Simulation summary

Calculations on KBrF (space group I4/mmm) with r2SCAN yield an E$_{form}$ of -2.04 eV atom⁻¹.

Calculations on aluminium arsenide (space group P4$_{2}$/mnm, #136) with HSE06 yield an E$_{form}$ of -0.57 eV atom⁻¹. In the lab, AlAs (F-43m) shows a formation enthalpy of -116.3 kJ/mol (298.15 K).

Calculations on a freestanding sheet of Po$_{2}$Bi$_{2}$S (two layers, parallel, Po over S) with HSE12 yield a VBM depth below vacuum of 5.16 eV.

With HISS, we obtain for TaFe4Zn (space group F-43m) a magnetization M of 1.44 μ_B/atom.

With MACE-MPA-0 (machine-learned potential), we obtain for Mn2FeCo (space group Amm2) (1 + 1 superlattice) an E$_{form}$ of 0.04 eV atom⁻¹.

With HSE06, we obtain for zinc carbodiimide (space group R$\bar{3}$m, #166) a ρ$_{calc}$ of 4.048 g cm⁻³, a mean nearest-neighbour distance of 1.465 Å, a lattice parameter along the a axis of 3.269 Å, a length of lattice vector c of 14.02 Å and a mean interatomic distance between zinc and its 6 nearest neighbouring atoms of 2.191 Å.

Calculations on La$_{6}$LuYO$_{2}$ (space group P4/mmm, #123) (1 + 1 superlattice) with PBEsol yield an average volume per atom of 26.2 Å³ per atom.

With rev-vdW-DF2, we obtain for Pt2TeSeS2 (space group P3m1) (2 + 2 superlattice) an E$_{form}$ of -0.39 eV atom⁻¹.

With HSE06+D3(BJ), we obtain for MnS2 (space group P63/mmc) a calculated bandgap energy of 0.00 eV. In experiments on MnS2 (Pa-3), the band gap is 2.0 eV (approximate value quoted from Zhou et al.).

Calculations on Al$_{2}$AuKO$_{4}$ (space group P$\bar{3}$m1, #164) (2 + 2 superlattice) with r2SCAN yield an effective mass of electrons of 0.85 m₀.

With SCAN, we obtain for Ca2HfTiSb4 (space group P2/m) (1 + 1 superlattice) (remark: doubtful: it includes the strain energy of another functional's geometry) an E$_{form}$ of -0.75 eV atom⁻¹.

Calculations on InSH (space group Pm, #6) with LDA yield a hole effective mass m$_{h}$* harmonically averaged over directions of 0.964 m₀.